* TiCo2Pt in P42/mmc, Zr substituting for Ti, 1 in 8: DFT (r2SCAN) (remark: doubtful) N(E) within ~0.4 eV of EF 0.529 states/eV per atom, DOS spin polarization near EF -80.83 %, net spin magnetization integrated over the cell 14.29 μB, maximum site-projected spin moment 1.354 μB
* CsKZnSn in P2₁/m, No. 11, neutral Sn antisite on the Zn site (Sn_Zn), 32-atom cell, μi = μi(pure element): r2SCAN+D3(BJ) defect formation energy 0.26 eV
* Ti10Al3Sb3 in P-62m, neutral Sb-on-Al antisite, 32-atom cell, from the pure elements: DFT-PBEsol defect formation energy -0.69 eV
* LaIrIn₄ in Pmma, No. 51: r2SCAN+SOC (remark: doubtful: it includes the strain energy of another functional's geometry) E_f -0.54 eV per atom
* epsilon-FeSi in P213, Cd substituting for Fe, 1 in 32: hybrid DFT (HSE06) calculated maximum bandgap in the neighbourhood of the Fermi energy 1.241 eV, calculated HOMO-LUMO gap 1.241 eV; vs experiment: undoped FeSi (P213): band gap 0.06 eV (electrical transport)
* B2 ScCo, Sc-site Hf (Hf_Sc), substituted fraction x = 1/16: SCAN+rVV10 (remark: doubtful: the moment doesn't fit the electron count, so bands are partly filled on this k-mesh) net spin magnetization integrated over the cell 6.783 μB, maximum site-projected spin moment 1.141 μB
* (100)-oriented CuHg₂BS₄ surface in I-4, No. 82, t_film = 5.4 Å: hybrid DFT (HSE06) VBM depth below vacuum 6.13 eV
* ZrAu₂Al in P6₃/mmc, No. 194: DFT-PBEsol N(E) within ~0.2 eV of EF 0.500 states/eV per atom, polycrystalline shear modulus in the Voigt-Reuss-Hill approximation 56.89 GPa, isotropic Young's modulus in the Voigt–Reuss–Hill (VRH) scheme 151.8 GPa, C11 223.6 GPa, C12 126.4 GPa, C13 107.2 GPa
* Y₆In₂CO in Fm-3m, No. 225, O-site B (B_O), substituted fraction x = 1/4: r2SCAN+D3(BJ)-ATM N(E) within ~0.4 eV of EF 0.352 states/eV per atom
* MgIn₇ in Fm-3m, No. 225, Mg-site Ca (Ca_Mg), substituted fraction x = 1/4: DFT (r2SCAN) (remark: doubtful) N(E) within ~0.4 eV of EF 0.491 states/eV per atom
* FePtPdNi₅ in P4/mmm, No. 123, Ni-site Al (Al_Ni) (next to 4 Fe and 8 Ni), substituted fraction x = 1/20: PET-OMat-S (machine-learned potential) substitution energy -1.35 eV
* CrNi14Ga in P4/mmm, neutral Ni vacancy (site 2 of 5), 32-atom cell: PBEsol+DMFT largest persistent d-electron local moment in the paramagnet 2.446 μB, largest instantaneous d-shell magnetic moment 3.078 μB
* GdCuO₂ in P6₃/mmc, No. 194: hybrid DFT (HSE06) calculated maximum bandgap in the neighbourhood of the Fermi energy 3.835 eV, calculated HOMO-LUMO gap 3.835 eV, maximum site-projected spin moment 6.837 μB
* TiCr₂Pt₉ in P4/mmm, No. 123, Cr-site Fe (Fe_Cr), substituted fraction x = 1/8: DFT-PBEsol lattice parameter a 3.878 Å, lattice parameter c 11.62 Å, average nearest-neighbor distance at the 12-coordinate dopant site 2.739 Å, relative change in volume per atom -0.002 %
* PbSe₂ in I4/mcm, No. 140, Pb-site vanadium, V doping level: 6.25%: PBEsol+DMFT largest persistent d-electron local moment in the paramagnet 2.953 μB, largest instantaneous d-shell magnetic moment 3.171 μB
* K₃PtH₅ in P4/mbm, No. 127, Pt-site Li (Li_Pt), substituted fraction x = 1/4: DFT (r2SCAN) net spin magnetization integrated over the cell 1 μB, maximum site-projected spin moment 0.111 μB
* Ga₅AlSb₆ in Pm, No. 6, neutral missing Sb atom (v_Sb) (site 6 of 6), 24-atom cell, μi = μi(pure element): r2SCAN+SOC (remark: doubtful: it includes the strain energy of another functional's geometry) defect formation energy 3.21 eV
* Sc₂Co₃Ga in R-3m, No. 166, neutral O at an interstitial site (Oᵢ), 24 atoms per supercell: DFT-PBEsol N(E) within ~0.4 eV of EF 1.082 states/eV per atom, DOS spin polarization near EF -15.40 %, net spin magnetization integrated over the cell 2.898 μB, maximum site-projected spin moment 0.767 μB
* (10-10)-oriented SrZnO₂ surface in P3₁21, No. 152, t_film = 16.3 Å: hybrid DFT (HSE06) calculated energy gap 3.44 eV; vs experiment: SrZnO2 (Pnma): band gap 3.95 eV (nanostructure, optical absorption edge)
* PbSn₅Te₆ in C2/m, No. 12: HSEsol (remark: doubtful) harmonic mean of the directional hole effective masses 0.050 m_e
* LaZnSi in I-4m2, No. 119, neutral missing La atom (v_La) (next to 8 Si and 4 Zn), 30-atom cell, μi = μi(pure element): DFT (r2SCAN) defect formation energy 4.41 eV
* CsCdAs, (100) thin film, approximately 9 Å thick, indexed in the ordered unit cell, with Bi on the outermost As sites: DFT (r2SCAN) calculated energy gap 0.40 eV
* ordered Ta₀.₂₅Nb₀.₇₅Pt₂ in Immm, No. 71: r2SCAN+SOC (remark: doubtful: it includes the strain energy of another functional's geometry) E_f -0.73 eV per atom
* monoclinic Ga₂S₃ in Cc, No. 9, Ga-site Hg (Hg_Ga) (site 1 of 2), substituted fraction x = 1/16: r2SCAN+rVV10 (remark: doubtful: it includes the strain energy of another functional's geometry) substitution energy 2.60 eV
* 1T-PtS2 in P-3m1, Fe substituting for Pt, 16.7% Fe: optB86b-vdW (remark: doubtful: the moment doesn't fit the electron count, so bands are partly filled on this k-mesh) net spin magnetization integrated over the cell 1.157 μB, maximum site-projected spin moment 1.050 μB
* TiPt₄Se₈Te₂ in P3m1, No. 156, neutral missing Pt atom (v_Pt) (site 1 of 4), 45 atoms per supercell: DFT-PBEsol N(E) within ~0.4 eV of EF 0.452 states/eV per atom, net spin magnetization integrated over the cell 0.000 μB, maximum site-projected spin moment 0.000 μB
* B2 IrAl in Pm-3m, Bi substituting for Al, 1 in 16: DFT-PBEsol N(E) within ~0.4 eV of EF 0.518 states/eV per atom
* (10-10)-oriented Zr₃Rh₂PdAl₃ surface in P-62m, No. 189, t_film = 18.5 Å: r2SCAN+SOC calculated energy gap 0.00 eV
* TiTaMo₂ in Cmcm, No. 63: DFT-PBEsol E_f -0.12 eV per atom
* RuRhGa₂ in P4/mmm, No. 123, neutral Rh antisite on the Ga site (Rh_Ga), 32-atom cell, μi = μi(pure element): PET-OMAD-S (machine-learned potential) defect formation energy 1.77 eV
* Ba₂In₂AsP in Pmn2₁, No. 31: DFT (r2SCAN) average bond length from As to its 2 closest atoms 2.759 Å
* Zr₂Sn in I4/mcm, No. 140, neutral missing Sn atom (v_Sn), 24 atoms per supercell: hybrid DFT (HSE06) N(E) within ~0.4 eV of EF 0.474 states/eV per atom